Computed values

| Crystal | Symmetry | System | lab value | Theory | Remark | Result |
|---|---|---|---|---|---|---|
| MnV3Ta2 | R-3m | - | - | r²SCAN | - | mass density 10.93 g/cm³; average nearest-neighbor distance 2.594 Å; a-axis lattice constant 5.017 Å; unit cell dimension c 11.91 Å; mean Mn-site bond distance (CN = 6) 2.457 Å |
| GaAl3InCuO8 | R3m | ε_biax = -1% in the (0001) plane | - | GGA-PBEsol | - | total energy per atom referenced to zero strain 2.021 meV atom⁻¹; average in-plane normal stress (+ tensile, − compressive) -3.247 GPa |
| KF2H | P63/mmc | - | KF2H (I4/mcm): volume = 13.68 Å³/atom (diffraction) | GGA-PBEsol | - | atomic volume 16.9 A^3/atom |
| Ta4NbHf3Ge4 | Amm2 | - | - | r²SCAN | - | atomic volume 18.0 A^3/atom |
| TiLiNaTeO6 | R3 | - | - | r²SCAN | - | enthalpy of formation -2.15 eV atom⁻¹ |
| Mg2SiTe4 | I-42m | - | - | AM05 | - | conduction-band effective mass 0.67 m_0 |
| MnGe | P213 | at 15 GPa | - | CHGNet 0.3.0 (machine-learned potential) | without LO-TO splitting | highest phonon wavenumber at q = 0 (without LO–TO splitting) 245 1/cm |
| Sr4BaN2Se2 | C2/m | - | - | HSE | - | conduction-band effective mass 0.28 m_0 |
| SrLi2SiS4 | I-42m | - | - | GGA-PBEsol | - | elastic constant C13 30.96 GPa; elastic constant C33 60.57 GPa; elastic constant C44 26.63 GPa; polycrystalline Poisson's ratio ν (Hill average) 0.265; v_L (polycrystal) 5.476 km s⁻¹; polycrystalline shear wave velocity 3.095 km s⁻¹ |
| NiIr2 | P-3m1 | on the lattice of RuIr2 | - | r²SCAN | - | net magnetic moment μ 0.27 Bohr magnetons per atom |
| Cu2ZrGe2 | Fmmm | - | - | HSE | - | atomic volume 15.5 A^3/atom |
| CaZn2PI3 | Pm | - | - | HSE | - | computed E_g 3.33 eV |
| CaBa2Na3P2Sb | Amm2 | - | - | r²SCAN | - | atomic volume 28.5 A^3/atom |
| ZnRuLaB2 | I-4m2 | - | - | r²SCAN | - | density of states within about 0.2 eV of the Fermi energy 0.624 states/eV per atom; Drude plasma energy ħω_p averaged over directions 4.357 eV; ab-plane unscreened plasma frequency 4.820 eV; Drude plasma energy ħω_p along the c axis 3.238 eV; direction-averaged resistivity scaling figure of merit (ρ_0λ) 11.28 10⁻¹⁶ Ω m²; resistivity–mean free path product in the basal plane 9.627 10⁻¹⁶ Ω m² |
| zinc-blende GaBi | F-43m | - | - | r²SCAN | - | density of states within about 0.4 eV of the Fermi energy 0.084 states/eV per atom; Voigt–Reuss–Hill shear modulus 23.63 GPa; Hill Young's modulus E_H 59.81 GPa; elastic constant C11 64.64 GPa; elastic constant C12 31.49 GPa; elastic constant C44 29.97 GPa |
| trinickel aluminide | Fm-3m | - | - | DFT-LDA | - | density of states within about 0.2 eV of the Fermi energy 0.670 states/eV per atom; Fermi-surface average of v_F 3.186 10⁵ m/s |
| PbGaHf4 | I422 | - | - | r2SCAN+SOC | - | density of states within about 0.2 eV of the Fermi energy 0.559 states/eV per atom |
| In3Ga5N6As2 | P3m1 | - | - | MACE-MPA-0 (machine-learned potential) | - | enthalpy of formation -0.11 eV atom⁻¹ |
| lanthanum indium oxide | P21/m | - | LaInO3 (Pnma): volume = 13.97 Å³/atom (295 K, diffraction) | r²SCAN | - | atomic volume 16.3 A^3/atom |
| BaNa2SiS4 | I-42m | - | - | mBEEF | - | enthalpy of formation -1.53 eV atom⁻¹ |
| ZnAl4As4S | R3m | +2.4% biaxial strain in the (0001) plane, other dimensions held | - | r²SCAN | - | frequency of the lowest Γ-point optical mode (negative values denote imaginary frequencies) 54.22 1/cm; direction-averaged optical dielectric constant 7.816; long-wavelength index of refraction (isotropic average) 2.796 |
| Li2KP | Fm-3m | - | - | GGA-PBEsol | - | direction-averaged hole mass m_h (harmonic mean) 0.325 m_0; elastic constant C11 80.14 GPa; elastic constant C12 11.28 GPa; elastic constant C44 -0.14 GPa; Voigt–Reuss–Hill shear modulus 7.29 GPa |
| AgBrCl | P21/m | [010] axis strained uniaxially by -1% | - | rVV10 | without LO-TO splitting | highest phonon wavenumber at q = 0 (without LO–TO splitting) 227 1/cm |
| Au2Cs4HCl | P2/m | - | - | GGA-PBEsol | - | direction-averaged optical dielectric constant 3.499; long-wavelength index of refraction (isotropic average) 1.870 |
| PbRuTaLi | F-43m | - | - | GGA-PBEsol | - | bulk elastic modulus 162 GPa |
| ZnLiZrHf | P4mm | - | - | SCAN+rVV10 | - | density of states within about 0.2 eV of the Fermi energy 0.974 states/eV per atom; Fermi-surface average of v_F 2.457 10⁵ m/s |
| Pb3SnCGe3 | P3m1 | - | - | r²SCAN | - | density of states within about 0.2 eV of the Fermi energy 0.200 states/eV per atom |
| Ag4O3 | I41/amd | - | - | r²SCAN | - | computed E_g 0.00 eV |
| LaBN2 | R-3m | - | - | PET-MAD-S 1.6 (machine-learned potential) | - | enthalpy of formation -1.52 eV atom⁻¹ |
| Al5InAs3P3 | P3m1 | - | - | GGA-PBEsol | - | enthalpy of formation -0.44 eV atom⁻¹ |
| Ti4C2AsP | P-6m2 | - | - | GGA-PBEsol | - | frequency of the lowest Γ-point optical mode (negative values denote imaginary frequencies) 135.2 1/cm; phonon-limited basal-plane resistivity at 300 K 48.45 μΩ·cm; c-axis resistivity due to electron-phonon scattering at 300 K 29.87 μΩ·cm; λ_ep 0.582; electronic mean free path at T = 300 K 3.600 nm |
| V2ScYO8 | I-4 | - | - | r²SCAN | - | conduction-band effective mass 2.21 m_0 |